Calculated properties

GGA-PBEsol predicts that Fe2PtNi in Cmmm has a magnetic moment of 1.6 μB/atom.

DFT-LDA gives Fe6PtAg in P4/mmm a magnetic moment of 1.9 μB/atom.

DFT-LDA predicts that Fe5Co3 in Im-3m has a magnetic moment of 2.2 μB/atom.

r²SCAN predicts that Sr3VSnO7 in I4mm has a magnetic moment of 0.0 μB/atom.

r²SCAN predicts that a two-dimensional crystal of chromic chloride (CrCl3) has a magnetic moment of 0.0 μB/atom.

DFT-LDA gives CaMnAsBi in I4/mmm (+4.5% biaxial strain in the (001) plane, other dimensions held) a magnetic moment of 0.0 μB/atom.

SCAN predicts that lanthanum iron oxide (LaFeO3) in R-3c (at a pressure of 4 GPa) has a magnetic moment of 0.8 μB/atom. Measurements on LaFeO3 (orthorhombic perovskite, Pnma) at ambient pressure find a saturation moment per atom of 0.0088 μB (single crystal, in a saturating field, weak ferromagnetic moment of canted antiferromagnet).

GGA-PBEsol predicts that CoPd3 in P-6m2 (at 2 GPa) has a magnetic moment of 0.7 μB/atom. In experiments on CoPd3 (phase not stated) at ambient pressure, the saturation moment per atom is 0.84 μB.

DFT-LDA predicts that NiFe in Pmmn (biaxial ε∥ = -1%, (001) plane) has a magnetic moment of 1.5 μB/atom. In the lab, unstrained Fe0.5Ni0.5 (alloy, Fm-3m) shows a saturation moment per atom of 1.65 μB (magnetisation).

GGA-PBE gives MgMnF4 in Cmmm a magnetic moment of 0.8 μB/atom.

GGA-PBEsol gives Cr3FeO6 in R3 (-1% biaxial strain in the (0001) plane) a magnetic moment of 0.2 μB/atom.

AM05 predicts that VSnS4 in Cmmm (at a pressure of 1 GPa) has a magnetic moment of 0.2 μB/atom.

GGA-PBE gives Ruddlesden–Popper SRO327 in I4/mmm (biaxial ε∥ = -0.75%, (100) plane) a magnetic moment of 0.3 μB/atom.

r2SCAN+rVV10 predicts that CaNi5 in P6/mmm has a magnetic moment of 0.4 μB/atom.

GGA-PBE predicts that RuCoB in Fmmm (lattice parameters set to FeCoB values) has a magnetic moment of 0.4 μB/atom.

DFT-LDA gives MnFe2Pt in Pmm2 (+3% [010] uniaxial strain, lateral dimensions fixed) a magnetic moment of 2.3 μB/atom.

GGA-PBEsol predicts that Y2TiCoO6 in Fm-3m has a magnetic moment of 0.1 μB/atom.

GGA-PBE predicts that CoRuNi2 in C2/m has a magnetic moment of 0.7 μB/atom.

GGA-PBE predicts that Ba2TiRuO6 in P4/mmm (at a pressure of 6 GPa) has a magnetic moment of 0.1 μB/atom.

DFT-LDA predicts that SnHgTiTe4 in R3m has a magnetic moment of 0.0 μB/atom.

GGA-PBEsol gives Mn3Co3Ni2 in P4mm (remark: doubtful) a magnetic moment of 0.5 μB/atom.

optB88-vdW predicts that potassium trichloridocuprate(II) (KCuCl3) in Pm-3m (lattice parameters set to KCdCl3 values) has a magnetic moment of 0.0 μB/atom.

GGA-PBE gives HfWV2O8 in P2 a magnetic moment of 0.3 μB/atom.

SCAN gives rhombohedral bismuth iron oxide (at a pressure of 8 GPa) a magnetic moment of 0.0 μB/atom. Experimentally, BiFeO3 (perovskite) has a saturation moment per atom of 0.01 μB (in a saturating field, 5 K, weak ferromagnetism of canted antiferromagnet, epitaxial film, SQUID magnetometry).